At the DFT-PBE level, Ti3Zn (Pmm2) (+1.5% biaxial strain in the (001) plane, other dimensions held) shows a density of electronic states g(E) within roughly 0.2 eV on either side of the Fermi level of 1.129 states/eV per atom, a ⟨v_F⟩ of 1.377 10⁵ m/s, a total energy per atom referenced to zero strain of 4.392 meV atom⁻¹ and a half-trace of the in-plane stress tensor (compression negative) of 3.498 GPa. At the DFT-PBEsol level, VAu7 (Fm-3m) shows a density of 17.66 g cm⁻³, a mean distance to the closest neighbouring atom of 2.875 Å, a lattice parameter along the a axis of 8.132 Å and an average distance from the V site to its 12 nearest neighbors of 2.875 Å. According to MACE-MPA-0 (machine-learned potential), copper tin antimonide (CuSn8Sb) (C222, #21) (remark: without LO-TO splitting) has a top zone-centre optical mode of 135 cm⁻¹. According to revPBE, intermetallic PdNi3 (C2/m, #12) (+2.4% uniaxial strain along [001]) has a net magnetic moment μ of 0.60 Bohr magnetons per atom. In the lab, unstrained Ni0.75Pd0.25 (alloy, Fm-3m) shows a saturation moment per atom of 0.59 μB. At the DFT-PBE level, intermetallic NiAl2In (P2/m, #10) shows a theoretical VBM–CBM gap of 0.00 eV. According to DFT (r2SCAN), intermetallic Lu6AuCd (Pm-3, #200) has a density of electronic states g(E) within roughly 0.2 eV on either side of the Fermi level of 0.985 states/eV per atom. At the rev-vdW-DF2 level, NbSeS (P-3m1) shows a heat of formation of -1.03 eV per atom. According to DFT-PBEsol, zirconium titanium selenide (ZrTiSe4) (P-4m2, #115) (at 0.5 GPa) (remark: doubtful) has a density of electronic states g(E) within roughly 0.2 eV on either side of the Fermi level of 0.130 states/eV per atom.